cubic Laves phase YNi₂
functional: r²SCAN
bulk modulus: 129 GPa

tetragonal perovskite PbVO₃
functional: r2SCAN+rVV10
volume: 13 Å³/atom
experiment: volume = 13.45 Å³/atom (90 K, diffraction)